Calculated properties

- half-Heusler ZnLiP, at 8 gigapascals: PBEsol+D3(BJ) cell volume per atom 13 Å³/atom; vs expt.: ZnLiP (F-43m) at ambient pressure: volume = 16.08 Å³/atom (diffraction)
- fcc Al, at 6 gigapascals: rSCAN cell volume per atom 15 Å³/atom; vs expt.: Al (Fm-3m) at ambient pressure: volume = 16.60 Å³/atom (diffraction)
- rutile PtO₂: PBE cell volume per atom 11 Å³/atom
- ordered AlP₀.₅Sb₀.₅ (R3m): PET-OMAD-S (machine-learned potential) cell volume per atom 24 Å³/atom
- Al₂InP₃ (P3m1): PBEsol+D3(BJ) cell volume per atom 21 Å³/atom
- antiperovskite Sr₃NSb (Pm3̄m), at 2 gigapascals: PBEsol cell volume per atom 26 Å³/atom
- InNaSe₂ (R3̄m), under biaxial strain of -1.2% in the (0001) plane: SevenNet-l3i5 (machine-learned potential) cell volume per atom 24 Å³/atom; vs expt.: unstrained InNaSe2 (R-3m): volume = 23.79 Å³/atom (diffraction)
- Nb (Im3̄m): PBE cell volume per atom 18 Å³/atom; vs expt.: volume = 17.98 Å³/atom (diffraction)
- delafossite CuGaO2 (R-3m), +1.2% biaxial strain in the (0001) plane: PBEsol cell volume per atom 11 Å³/atom; vs expt.: unstrained CuGaO2 (R-3m): volume = 11.32 Å³/atom (diffraction)
- rock-salt ZrN (Fm-3m), -2.25% biaxial strain in the (001) plane: PBE cell volume per atom 12 Å³/atom; vs expt.: unstrained ZrN (Fm-3m): volume = 11.99 Å³/atom (diffraction)
- Zn2STe (R3m): LDA cell volume per atom 23 Å³/atom
- Cu₂Sc (I4/mmm): PBEsol cell volume per atom 15 Å³/atom
- zinc-blende GaAs (F4̄3m), under biaxial strain of -3% in the (111) plane: PBE cell volume per atom 23 Å³/atom; vs expt.: unstrained GaAs (F-43m): volume = 22.59 Å³/atom (diffraction)
- hcp Cd: PET-OMAD-S (machine-learned potential) cell volume per atom 21 Å³/atom; vs expt.: volume = 21.59 Å³/atom (diffraction)
- zinc-blende BAs, uniaxially strained by +3.6% along [111]: LDA cell volume per atom 14 Å³/atom; vs expt.: unstrained BAs (F-43m): volume = 13.63 Å³/atom (diffraction)
- O1-TiLiS₂: PET-MAD-S 1.6 (machine-learned potential) cell volume per atom 16 Å³/atom; vs expt.: volume = 16.03 Å³/atom (diffraction)